DFT results

compound, symmetry, functional, static dielectric constant ε_0, experiment
IO2F (iodyl fluoride), "P212121, no. 19", r2SCAN and r2SCAN+rVV10, 11.5, -
O12 Sn1 V4, "C2, no. 5", DFT-r2SCAN, 8.3, -
CdZn4Se4S, Imm2, DFT-r2SCAN, 9.5, -
As1 K1, "P212121, no. 19", r2SCAN and r2SCAN+rVV10, 10.0, -
gillardite (Cu3Ni(OH)6Cl2), -, r2SCAN+U and HSE06, 6.5, -
chalcopyrite silver aluminum sulfide, -, DFT-r2SCAN, 7.6, -
Ba1 Ca1 Cr1 F7, "P2/c, no. 13", r2SCAN+U and HSE06, 8.3, -
Br1 Cr2 O4 P1, "P21/c, no. 14", r2SCAN+U and HSE06, 10.0, -
Co1 F5 Sr1, "C2/c, no. 15", r2SCAN+U and HSE06, 6.8, -
H1 K1 O8 P2 Zn2, "P-1, no. 2", DFT-r2SCAN, 5.5, -
Cr1 F6 Xe1, "P21/c, no. 14", r2SCAN+U+rVV10 and HSE06, 4.5, -
hexagonal potassium bismuthide, "P63/mmc, no. 194", r2SCAN and r2SCAN+rVV10, 11.8, -
C3 Na3 O9 Y1, "Ama2, no. 40", DFT-r2SCAN, 7.0, -
YF3, Pm-3m, DFT-r2SCAN, 6.0, "YF3 (Pnma): static permittivity = 15.8 (along c, 295 K, polarized infrared reflectance)"
Al6 Ca4 Cr1 O16, "I-4, no. 82", DFT-r2SCAN, 8.0, -
taaffeite (Mg3BeAl8O16), -, DFT-r2SCAN, 8.0, -
ThPtSn, F-43m, DFT-r2SCAN, 24.4, -
BaCaF4, P4/mmm, DFT-r2SCAN, 8.7, -
Li1 N2 U1, "I41/amd, no. 141", r2SCAN and HSE06, 26.6, -
Ba2 Ge2 Mg1 O7, "P-421m, no. 113", DFT-r2SCAN, 8.5, "static permittivity = 7.76 (polycrystal, microwave dielectric measurement)"
NaTmS2, R-3m, DFT-r2SCAN, 12.1, -
Al2 Ba1 O14 P4, "P-1, no. 2", DFT-r2SCAN, 6.6, -
Bi3 In1 S6, "R3m, no. 160", r2SCAN and r2SCAN+rVV10, 44.3, -
Mg1 O6 Ti2 V1, "R3, no. 146", r2SCAN+U and HSE06, 25.8, -